HgCs₂Se (P4/mmm), P4/mmm ordering, 33% unlike pairs by MACE-MPA-0 (machine-learned potential) => volume per atom 43.0 Å³/atom
ZrSiO4 (I41/amd), -0.75% biaxial strain in the (001) plane by PET-OMat-S (machine-learned potential) => volume per atom 11.1 Å³/atom; vs experimental value: unstrained ZrSiO4 (I41/amd): volume 10.94 Å³/atom (diffraction)
In₂CaSe₄ (I-4) by DFT (PBEsol) => ρ_calc 4.985 g/cc, avg. NN distance rNN 2.639 Å, cell length a 6.807 Å, lattice constant c 8.418 Å, average nearest-neighbor distance at the 4-coordinate Ca site 2.981 Å
AlCoCu₂ (P3m1), lattice fixed to that of Ir₂CoAl by DFT (PBEsol) => avg. NN distance rNN 2.545 Å, average nearest-neighbor distance at the 12-coordinate Cu site 2.667 Å
beta-tin Si (I41/amd), +2.4% uniaxial strain along [110] by RPBE => volume per atom 15.7 Å³/atom; vs experimental value: unstrained Si (Fd-3m): volume 20.02 Å³/atom (diffraction)
WO3 (P4/nmm) by PET-OMAD-S (machine-learned potential) => bulk modulus 173 GPa; vs experimental value: WO3 (P21/c): bulk modulus 27 GPa
ZrSi₃O₈ (Pm) by DFT (PBEsol) => ρ_calc 3.007 g/cc, avg. NN distance rNN 1.693 Å, cell length a 5.578 Å, b-axis length 3.634 Å, lattice constant c 8.267 Å, β (conventional cell) 90.00 deg
NbCu₃S₂O₂ (Cmm2) by rSCAN (remark: doubtful: it includes the strain energy of another functional's geometry) => enthalpy of formation -0.93 eV per atom
SiO₂ (P6₃22) by DFT (PBEsol) => computed lowest direct bandgap 5.553 eV; vs experimental value: SiO2 (P42/mnm): optical gap 8.75 eV (single crystal, 290 K, optical absorption threshold)
SnGe4Si (Imm2), +1% biaxial strain in the (001) plane by HSE06 hybrid DFT => computed electronic band gap 0.39 eV
FePtCo (P3m1) by PW91 (remark: doubtful: it includes the strain energy of another functional's geometry) => enthalpy of formation 0.00 eV per atom
Nb₂ZnCdS₇ (C2), (001) biaxial strain, ε = -0.75% by DFT (PBEsol) (remark: doubtful) => effective mass of electrons 1.26 m_0
BiSb₃Te₆ (R3m), -2.4% axial strain in the [1-100] direction by PBE+D3 => volume per atom 33.2 Å³/atom
AlYLa₂O₆ (Pm) by B3LYP => computed lowest direct bandgap 5.203 eV
CsCrP2Te7 (C2) by PW91 => maximum atom-resolved spin moment 2.676 Bohr magnetons
Ni₃VSi₄ (Pm) by DFT (PBE) => electronic DOS in a window of about ±0.2 eV centered on the Fermi energy 0.447 states/eV per atom
NaBr (Fm-3m), lattice fixed to that of NaCl by PBEsol0 => computed lowest direct bandgap 6.647 eV; vs experimental value: unstrained NaBr (rock salt, Fm-3m): band gap 7.1 eV (mostly low-temperature values)
Hf₄Co₄Si₇ (I4/mmm), (001) biaxial strain, ε = +2% by SevenNet-0 (machine-learned potential) => volume per atom 14.2 Å³/atom
AgWK₂Cl₆ (Fm-3m) by PET-MAD-S 1.6 (machine-learned potential) => enthalpy of formation -1.21 eV per atom
CoCu (R-3m), at 10 GPa by DFT (PBE) => electronic DOS in a window of about ±0.2 eV centered on the Fermi energy 0.923 states/eV per atom, average electron speed at the Fermi level 3.547 10⁵ m/s, spin polarization P close to the Fermi level -62.69 %, maximum atom-resolved spin moment 1.553 Bohr magnetons
SnMnSe₃ (R3), +2% axial strain in the [0001] direction by WC => electronic DOS in a window of about ±0.2 eV centered on the Fermi energy 0.414 states/eV per atom, spin polarization P close to the Fermi level 13.54 %, maximum atom-resolved spin moment 4.121 Bohr magnetons
Ru₆MoW (P-6m2), -1.5% axial strain in the [1-100] direction by DFT (PBE) => cell length a 5.444 Å, lattice constant c 4.375 Å, ρ_calc 12.98 g/cc, avg. NN distance rNN 2.696 Å, shortest Ru nearest-neighbour distance 2.695 Å, maximum first-shell bond length around ruthenium 2.776 Å
B2 ZnAu (Pm-3m) by PBE+D3(BJ) => single-crystal elastic constant C44 59.67 GPa, Poisson's ratio (Voigt–Reuss–Hill average) 0.419; vs experimental value: C44 66.6 GPa (single crystal, 0 K, resonant ultrasound spectroscopy)
SiGe₅ (I-4m2), under 3 GPa by Tersoff (force field) => volume per atom 21.4 Å³/atom